Simulation summary

When BaAl2O(BO3)2 (R32) is measured, the electronic permittivity is 2.46 (in the basal plane, square of the refractive index at the longest measured wavelength). We ran r²SCAN on BaAl2O(BO3)2 (space group R32) and found that its clamped-ion dielectric permittivity ε(∞) is 2.40, its ionic dielectric constant is 3.37, its refractive index is 1.55, its birefringence magnitude is 0.077, its reflectivity below the band gap is 0.047 and its electronic polarisability is 13.6 Å³ per formula unit.
We ran r2SCAN+rVV10 and r2SCAN on AgBi₅Se₈ (space group F4̄3m) (remark: signs depend on the cell's orientation) and found that its piezoelectric strain coefficient d14 is -1.7 pC/N.
We ran HSE06+SOC on holes in defect chalcopyrite CdGa₂Te₄ and found that its maximum power factor per unit relaxation time (PF/τ) for Seebeck magnitudes ≥ 100 μV/K at room temperature is 5.7 ×10¹⁰ W/(m K² s).
When Ca3AlN3 (space group P21/c) is calculated with r²SCAN, the per-axis rms displacement of Ca atoms from equilibrium at 0 K is 0.049 Å, the per-axis rms displacement of Al atoms from equilibrium at 0 K is 0.043 Å and the per-axis rms displacement of N atoms from equilibrium at 0 K is 0.059 Å.
When Zr₂RuPtSb₂ (space group I4̄2d) is calculated with HSE06+SOC, the intrinsic a-axis thermopower at 900 K is 88 μV/K and the intrinsic c-axis thermopower at 900 K is 384 μV/K.
When SiS (space group Cmc2₁) is calculated with r2SCAN and r2SCAN+rVV10, the max. polar LO freq. is 596 cm^-1.
We ran HSE06+SOC on CaSn₅Se₆ (space group C2/m) and found that its intrinsic σ/τ at room temperature is 0.00089 ×10¹⁸ per Ω m s, its intrinsic σ/τ at 600 K is 0.099 ×10¹⁸ per Ω m s and its intrinsic σ/τ at 900 K is 0.72 ×10¹⁸ per Ω m s.
When PrCrTeO₆ (space group P3̄1c) (at 600 K) is calculated with r2SCAN+U, the κ_L is 4.0 W/mK, the κ_lat without phonon-isotope scattering is 4.0 W/mK, the phonon thermal conductivity for a grain size of 100 nm is 3.3 W/mK, the thermal diffusivity α (lattice only) is 1.4 mm²/s, the volumetric heat capacity at constant volume is 2.87 MJ/(m³ K) and the specific-heat-weighted anharmonic phonon linewidth in percent of frequency is 2.2.
We ran r2SCAN+rVV10 on Ba₂ZnS₃ (space group Pnma) and found that its average vibrational frequency of the barium atoms is 92 cm^-1, its average vibrational frequency of the zinc atoms is 140 cm^-1 and its average vibrational frequency of the sulfur atoms is 211 cm^-1.
We ran r²SCAN on CoIn3 (space group P42/mnm) and found that its plasma energy ħω_p is 2.3 eV, its ⟨v_F²⟩^(1/2) is 0.43 ×10⁶ m/s, its electronic density of states N(E_F) for both spin directions is 0.22 per eV per atom, its electron–phonon coupling constant λ is 0.20, its transport e-ph coupling strength (λ_tr) is 0.20 and its phonon energy ħω where cumulative λ_tr(ω) reaches λ_tr/2 is 12 meV.
When K₃B₆O₁₀Br (space group R3m) (at 300 K) is calculated with r²SCAN, the median phonon mean free path for heat conduction is 8.4 nm, the median group velocity of heat-carrying phonons is 2.2 km/s and the median phonon lifetime (heat-carrying modes) is 6.0 ps.
When PtS₂ (space group R3̄m) (at 600 K) is calculated with r2SCAN+rVV10, the lattice thermal conductivity along the a axis is 70 W/mK, the κ_ph ∥ b is 70 W/mK and the lattice thermal conductivity along the c axis is 1.4 W/mK.